Within GGA-PBEsol, alpha-quartz O₂Si (No. 154) (16 GPa) is found to have a volume per atom of 9.9 Å³ per atom. Experiment gives O2Si (P3221) at ambient pressure a volume of 12.56 Å³/atom (diffraction). ThCr2Si2-type As₂BaRu₂ (No. 139) (-0.75% (001) biaxial strain) was studied in GGA-PBE, where its volume per atom equals 21.6 Å³ per atom. Ta7Co6 (R-3m) was studied in SevenNet-0 (machine-learned potential), where its volume per atom equals 14.4 Å³ per atom. CdHgMg₂Te₄ (No. 8) (+0.75% (001) biaxial strain) was studied in RPBE, where its volume per atom equals 37.3 Å³ per atom. Within PBE+D3(BJ), BiSb₃Te₆ (No. 160) (+1% axial strain in the [1-100] direction) is found to have a volume per atom of 32.1 Å³ per atom. Ge₃Pt₄Si (No. 6) (-2.4% (001) biaxial strain) was studied in GGA-PBE, where its volume per atom equals 18.2 Å³ per atom. O₄SiSn (No. 3) (+1.5% axial strain in the [100] direction) was studied in rigid-ion Morse (force field), where its volume per atom equals 14.8 Å³ per atom. Within PET-MAD-S 1.6 (machine-learned potential), T2-B₂Mo₅Si (5 GPa) is found to have a volume per atom of 12.4 Å³ per atom. In experiments on B2Mo5Si (I4/mcm) at ambient pressure, the volume is 12.47 Å³/atom (diffraction). Hf3ZrO8 (Amm2) (-0.8% uniaxial strain along [100]) was studied in PET-OMat-S (machine-learned potential), where its volume per atom equals 11.3 Å³ per atom. AlB₂P₃ (No. 44) was studied in SevenNet-l3i5 (machine-learned potential), where its volume per atom equals 13.8 Å³ per atom. C₂Ge₂PbSi₃ (No. 160) was studied in GFN1-xTB (tight binding), where its volume per atom equals 17.4 Å³ per atom. Ge₂PbSi (No. 115) was studied in GGA-PBEsol, where its volume per atom equals 25.9 Å³ per atom. AgMnO₂ (No. 63) (+2% (001) biaxial strain) was studied in GGA-PBEsol, where its volume per atom equals 12.6 Å³ per atom. Within GFN1-xTB (tight binding), O₂Ti (No. 137) (10 GPa) is found to have a volume per atom of 8.8 Å³ per atom. Measurements on O2Ti (P42/mnm) at ambient pressure find a volume of 10.39 Å³/atom (diffraction). Within GGA-PBE, AlGaIn₂Se₆ (No. 146) is found to have a volume per atom of 24.1 Å³ per atom. Al₃GaN₄ (No. 6) (+2.25% (001) biaxial strain) was studied in GGA-PBEsol, where its volume per atom equals 11.0 Å³ per atom. YLuSi2O7 (C2) was studied in r²SCAN, where its volume per atom equals 12.8 Å³ per atom. Within GGA-PBEsol, CoNiPt (No. 156) is found to have a volume per atom of 12.3 Å³ per atom. CTiW (No. 156) was studied in MACE-MPA-0 (machine-learned potential), where its volume per atom equals 12.4 Å³ per atom. Within Stillinger-Weber (force field), ZnHgSeTe (Pmm2) (+1.5% biaxial strain in the (001) plane) is found to have a volume per atom of 28.3 Å³ per atom. hexagonal Gd₂O₃ (No. 164) was studied in GGA-PBEsol, where its volume per atom equals 13.9 Å³ per atom. In the lab, Gd2O3 (Ia-3) shows a volume of 15.70 Å³/atom (diffraction). NV (No. 225) was studied in r²SCAN, where its volume per atom equals 8.7 Å³ per atom. In experiments on NV (Fm-3m), the volume is 8.82 Å³/atom (293 K, diffraction). Within SevenNet-0 (machine-learned potential), AlBiO₃ (No. 140) is found to have a volume per atom of 11.0 Å³ per atom. NaHNb2O6 (R3) was studied in GGA-PBEsol, where its volume per atom equals 11.8 Å³ per atom.